Simulation summary

EAM (force field) predicts that MoW6Al intermetallic (P4/mmm) has an elastic constant C44 of 122.3 GPa, a Poisson's ratio (Hill average) of 0.294, a longitudinal speed of sound in a polycrystal of 5.118 km/s, a transverse speed of sound in a polycrystal of 2.763 km/s and an elastic Debye temperature of 362.7 K.

rVV10 predicts that MnGa4 intermetallic (Im-3m) (under +4.5% shear between [110] and [001]) (remark: not the ground state) has a density of states within about 0.2 eV of the Fermi level of 0.421 states/eV per atom, a spin polarisation near the Fermi level of 49.92 %, a largest spin moment on one atom of 0.676 μB, an energy relative to the unstrained cell of 7.022 meV/atom and a shear stress of 2.818 GPa. In the lab, unstrained MnGa4 (cubic PtHg4 type, Im-3m) shows an ordered moment of 0.8 μB (for Mn, 1.5 K, neutron powder diffraction).

HISS predicts that Co2Pd3Ni3 intermetallic (Pmmm) (remark: doubtful: the cell isn't fully relaxed) has a calculated band gap of 0.00 eV.

PBEsol predicts that the strontium titanium tin oxide Sr2TiSnO6 (Pmm2) has a volume of 12.6 Å³/atom.

PBEsol predicts that the indium aluminum phosphide In4AlP5 (I-4m2) has a mean electron effective mass of 0.08 m_e.

rMS-RPBEl gives NaCl-type SeSn (+2.25% (111) biaxial strain) a calculated band gap of 0.00 eV. Experiment gives unstrained SeSn (Pnma) a band gap of 0.85 eV (300 K, infrared absorption edge).

HSE06 gives the sodium iridium sulfide NaIrS2 (P-3m1) an elastic constant C33 of 102.8 GPa, an elastic constant C44 of 28.10 GPa, a Poisson's ratio (Hill average) of 0.271, a longitudinal speed of sound in a polycrystal of 4.638 km/s, a transverse speed of sound in a polycrystal of 2.600 km/s and an elastic Debye temperature of 329.4 K.

r²SCAN+rVV10 gives the tin hafnium molybdenum sulfide SnHfMoS6 (P3m1) (pressurized to 4 GPa) a lattice constant a of 3.478 Å, a lattice constant c of 16.62 Å, a density of 5.582 g/cm³, a mean distance to the nearest neighbour of 2.489 Å, a shortest distance from Hf to its first shell of neighbours of 2.500 Å and a longest distance from Hf to its first shell of neighbours of 2.502 Å.

HSE06 predicts that Sr3As2 (R-3c) has a mean electron effective mass of 0.20 m_e.

PBE0 predicts that HfSnSe4 (P-3m1) (-1% biaxial strain in the (0001) plane) has a calculated band gap of 1.73 eV.

PBEsol predicts that the cadmium mercury sulfide CdHgS2 (R3m) has a volume of 25.0 Å³/atom.

PET-OMat-S (machine-learned potential) predicts that Ba2Pd4Sn3Bi intermetallic (P-4m2) has a volume of 25.7 Å³/atom.

PBEsol gives Li2MgS4Si (C2) an energy relative to the I-42m order of -7.961 meV/atom.

r2SCAN gives Co2PdPt2 intermetallic (C2/m) a calculated band gap of 0.00 eV.

SevenNet-l3i5 (machine-learned potential) gives Hf5Fe intermetallic (C2/m) (remark: without LO-TO splitting) a highest zone-center phonon frequency of 224 cm-1.

PBEsol predicts that BaCa2CdSnZn2 (R3m) has a formation energy of -0.33 eV/atom.

r²SCAN+rVV10 gives Hf2S6Se4Sn3 (P3m1) a calculated band gap of 0.95 eV.

PBEsol gives Mn2Fe5Co intermetallic (P4mm) a net magnetic moment of 1.85 μB/atom.

PBEsol gives the calcium zinc aluminum silicide Ca2Zn4AlSi3 (C222) a lowest optical phonon at the zone centre (negative if imaginary) of 59.95 cm⁻¹.

PET-OMat-S (machine-learned potential) predicts that the tantalum cobalt silicide Ta2CoSi2 (P4/mbm) has a formation energy of -0.50 eV/atom.

SCAN gives NiO6SrTaY (F-43m) a net magnetic moment of 0.20 μB/atom.

r2SCAN predicts that the calcium chromium oxide CaCrO2 (P4/mmm) (remark: not the ground state) has a reflectance at 589 nm of 6.445 %, a refractive index at 589 nm of 1.588, an extinction coefficient at 589 nm of 0.304, a refractive index at 193 nm of 2.252 and an extinction coefficient at 193 nm of 1.091.

r2SCAN predicts that rock-salt HgSe (Fm-3m) has a volume of 23.6 Å³/atom. In the lab, HgSe (F-43m) shows a volume of 27.98 Å³/atom (diffraction).

r2SCAN gives the zirconium molybdenum selenide ZrMo2Se8 (P-3m1) (remark: doubtful: it includes the strain energy of another functional's geometry) a formation energy of -0.40 eV/atom.